First-principles data

monoclinic F5 Sr1 Ti1 in P2₁/c, No. 14 by r2SCAN+U => maximum integrated spin magnetization within an atomic sphere 0.70 μB, stabilization energy of the best altermagnetic state over the best competing magnetic state 0.0 meV per magnetic atom
florenskyite (TiFeP) by r²SCAN => maximum integrated spin magnetization within an atomic sphere 2.05 μB, average spin splitting within 1 eV below the valence band maximum 0.076 eV, mean spin-splitting energy over the first 1 eV of the unoccupied bands 0.046 eV, maximum current spin polarization 6 %, stabilization energy of the best altermagnetic state over the best competing magnetic state 28 meV per magnetic atom
tetragonal Gd2 Mo1 O6 in I4₁/acd, No. 142 by r²SCAN => maximum integrated spin magnetization within an atomic sphere 6.85 μB, stabilization energy of the best altermagnetic state over the best competing magnetic state -0.9 meV per magnetic atom
Sr3Mn2TaO9 in P-3m1 by r2SCAN+U => maximum integrated spin magnetization within an atomic sphere 2.99 μB
Ni3Fe4(PO4)6 in P-1 by r2SCAN+U => maximum integrated spin magnetization within an atomic sphere 3.96 μB
tetragonal Ce1 Cu2 Sn2 in P4/nmm, No. 129 by r²SCAN => maximum integrated spin magnetization within an atomic sphere 1.03 μB
monoclinic K2 Pu1 Se4 U1 in P2/m, No. 10 by r2SCAN+rVV10 => maximum integrated spin magnetization within an atomic sphere 4.95 μB
orthorhombic Fe1 Ge3 La2 in Fmmm, No. 69 by r²SCAN => maximum integrated spin magnetization within an atomic sphere 2.54 μB
monoclinic Ag1 Na4 O8 Pd3 in C2/m, No. 12 by r²SCAN => maximum integrated spin magnetization within an atomic sphere 0.39 μB
monoclinic Cl1 Fe1 O5 Te2 in P2₁/c, No. 14 by r2SCAN+U+rVV10 => maximum integrated spin magnetization within an atomic sphere 3.94 μB, stabilization energy of the best altermagnetic state over the best competing magnetic state -3.8 meV per magnetic atom [measured: ordered moment = 4 μB (for Fe, roughly, the largest amplitude in an elliptical, modulated cycloid, at 6 K, by neutron diffraction, on a single crystal)]
Ga2AlCrSe6 in C2/c by r²SCAN => maximum integrated spin magnetization within an atomic sphere 2.92 μB
orthorhombic Fe1 Li3 Na2 O4 in Pnnm, No. 58 by r2SCAN+U => maximum integrated spin magnetization within an atomic sphere 3.70 μB, stabilization energy of the best altermagnetic state over the best competing magnetic state -2.3 meV per magnetic atom